r2SCAN meta-GGA run on Pt4Pd4Ta (I4/mmm) finished: modulus of elasticity in shear = 75.6 GPa, tensile modulus = 205 GPa, Poisson ratio (ν) = 0.35, density ρ = 16.8 g cm⁻³, bulk modulus B = 231 GPa, universal anisotropic index = 0.81
r2SCAN meta-GGA run on SnAg (P63/mmc) finished: Bader volume averaged over Ag sites = 20.7 Å3, Bader volume averaged over Sn sites = 25.5 Å3
r2SCAN meta-GGA run on ScZrTaO6 (P42nm) finished: bulk elastic modulus = 214 GPa
r2SCAN meta-GGA run on Pt3CuAl (Cmcm) finished: mean atoms-in-molecules (AIM) charge on Pt = -0.84 e, mean atoms-in-molecules (AIM) charge on Cu = 0.31 e, mean atoms-in-molecules (AIM) charge on Al = 2.20 e
r2SCAN meta-GGA run on Tl3Mg2PaS6 (C2/m) finished: electron band mass = 2.50 mₑ
r2SCAN meta-GGA run on cerium thioborate (Pna21) finished: EFG tensor eigenvalue Vzz for B = 2.50 ×10²¹ V/m², electric field gradient asymmetry η at the boron nucleus = 0.10, absolute value of the nuclear quadrupole coupling constant of boron = 2.45 MHz, highest-frequency B NQR line = 1.23 MHz
r2SCAN meta-GGA run on AlGa2Rh (Cmcm) finished: λ at the reflectance dip = 670 nm, reflectivity at the dip wavelength = 49 %
r2SCAN meta-GGA run on MnMg2B6 (Pbam) finished: bulk elastic modulus = 178 GPa
r2SCAN+rVV10 run on NaAc2InTe4 (P2/m) finished: hull distance = 67 meV atom⁻¹, energy of cohesion = 4.11 eV per atom, density ρ = 6.03 g cm⁻³, ΔHf (incl. SOC) = -1.418 eV per atom
r2SCAN meta-GGA run on Ni4Nb4Si7 (I4/mmm) finished: worst-axis resistivity scaling figure of merit ρ0 × λ = 28.1 ×10⁻¹⁶ Ω m²
r2SCAN meta-GGA run on Pt2Sb (Cmc21) finished: formation energy from the elements = -0.28 eV per atom
r2SCAN+rVV10 run on CuClF4 (P2/c) finished: hull distance = 88 meV atom⁻¹, energy of cohesion = 2.73 eV per atom, density ρ = 3.36 g cm⁻³
r2SCAN shifted to the HSE06 gap run on IrHfAcO6 (P312) finished: long-wavelength refractive index = 2.30, high-frequency dielectric constant = 5.30, refractive index at 589 nm = 2.21, birefringence Δn at long wavelengths = 0.228, birefringence Δn at 589 nm = 0.938, threshold energy for direct absorption of 1 per micrometer = 1.68 eV
r2SCAN meta-GGA run on Rh2PdGa3 (P4/mmm) finished: formation energy from the elements = -0.66 eV per atom
r2SCAN meta-GGA run on PbAg3Br2F6 (C2/m) finished: net spin moment μS from a spin-orbit calculation = 0.78 μB per formula unit
r2SCAN meta-GGA run on YbHfIr2 (P4/mmm) finished: worst-axis resistivity scaling figure of merit ρ0 × λ = 20.2 ×10⁻¹⁶ Ω m², transport spin polarisation = 44 %
r2SCAN meta-GGA run on Mn3V5 (P4/mmm) finished: calculated bandgap = 0.00 eV
r2SCAN+rVV10 run on Mn2YbSb2 (P-3m1) finished: size of the spin moment per manganese atom with spin-orbit interaction included = 4.17 Bohr magnetons
r2SCAN meta-GGA run on Pd6Cu2Zn (C2/m) finished: avg. Im ε_inter for λ from 800 to 2500 nm = 52
r2SCAN meta-GGA run on FeMnAs (Pnma) finished: mean atomic volume = 14.5 Å³ per atom [experiment: FeMnAs (P4/nmm): volume 14.00 Å³/atom (diffraction)]
HSE06 hybrid DFT run on NbTi4N5 (C2/m) finished: calculated bandgap = 0.00 eV
r2SCAN+rVV10 run on AuLa4Te2Se (P2/m) finished: imaginary part of the interband dielectric function at 3 eV = 4.7, imaginary part of the interband dielectric function at 5 eV = 7.5
r2SCAN meta-GGA run on Zn4Pd2Ir (I4/mmm) finished: elastic stiffness C11 = 221 GPa, elastic stiffness C12 = 112 GPa, elastic stiffness C13 = 133 GPa, elastic stiffness C33 = 183 GPa, elastic stiffness C44 = 89.3 GPa, elastic stiffness C66 = 72.0 GPa
r2SCAN+U run on Li4FeTaO6 (C2) finished: hull distance = 18 meV atom⁻¹, density ρ = 5.40 g cm⁻³, ΔHf (incl. SOC) = -2.487 eV per atom